Simulation summary

B3 AlAs, neutral vacancy on the As sublattice, 32-atom cell
functional: PBE+D3(BJ)
calculated largest eigenvalue gap in the neighborhood of the Fermi level: 1.103 eV
calculated E_LUMO − E_HOMO: 0.000 eV
lab value: undoped AlAs (cubic, F-43m): band gap 2.16 eV (indirect)

SnSSe (space group Cm, monoclinic)
functional: PBE+rVV10L
calculated band-gap energy: 0.7 eV
lab value: SnSSe (alloy, P-3m1): band gap 1.59 eV (nanostructure, diffuse reflectance)

ThOSe (space group P4/nmm, tetragonal), neutral vacancy on the Se sublattice, 24-atom cell, from the pure elements
functional: r²SCAN
formation energy: 4.3 eV

Ta₂NbGe₃Si₃ (space group C2, monoclinic), (0 0 1) surface, 20.1 Å film
functional: GGA-PBE
average distance from each atom to its closest neighbor: 2.611 angstrom
film thickness measured between the outermost atomic centers: 18.39 angstrom
min. internuclear distance: 2.530 angstrom

MoSSe (space group P-3m1, trigonal), freestanding sheet, 1 layer
functional: rev-vdW-DF2
remark: doubtful: it includes the strain energy of another functional's geometry
formation energy per atom: -0.8 eV/atom

ordered Al₀.₇₅In₀.₂₅P₀.₅As₀.₅ (space group Fmm2, orthorhombic)
functional: SevenNet-l3i5 (machine-learned potential)
atomic volume: 23 A^3/atom

In₄Ga₂PSb₅ (space group P3m1, trigonal)
functional: r²SCAN
atomic volume: 31 A^3/atom

PbCdSSe (space group P3m1, trigonal), (11-20) surface, 6.1 Å film
functional: rVV10
remark: doubtful: it includes the strain energy of another functional's geometry
surface formation energy: 0.6 J/m²

Sc2GaN3 (space group P-3m1), (10-10) surface, 8.2 Å film
functional: DFT-LDA
E_vac − E_CBM: 3.8 eV

Bi2Te3-type In₂Te₃ (space group R-3m, rhombohedral)
functional: PBE+D3(BJ)
atomic volume: 30 A^3/atom
lab value: In2Te3 (F-43m): volume 35.18 Å³/atom (diffraction)

MoRu₂Co (space group P4/mmm, tetragonal), substitutional Ti impurity at the Mo site, 25% Ti
functional: AM05
DOS within ~0.4 eV of EF: 0.939 states/eV per atom

ordered Hf₀.₅Zr₀.₅Si₀.₅Ge₀.₅ (space group Pmn2₁, orthorhombic)
functional: PET-MAD-S 1.6 (machine-learned potential)
shear modulus (VRH average): 75.81 GPa
VRH Young's modulus: 190.0 GPa

HfNiSi2 (space group Pmn21), (100) surface, 5.7 Å film
functional: WC
calculated band-gap energy: 0.0 eV

B2 CoAl (space group Pm-3m), (110) surface, 12.0 Å film
functional: revPBE
DOS within ~0.2 eV of EF: 0.497 states/eV per atom

MnFeGe4, (100) film, about 9 Å thick, with Pb for the outermost Ge
functional: GGA-PBE
DOS within ~0.2 eV of EF: 0.764 states/eV per atom
spin polarisation of the electronic states near the Fermi level: -27.65 %
largest on-site spin moment: 2.610 μB

CdB₄Sn (space group Pmmm, orthorhombic), substitutional As impurity at the Sn site, 12.5% As
functional: r²SCAN
DOS within ~0.4 eV of EF: 0.257 states/eV per atom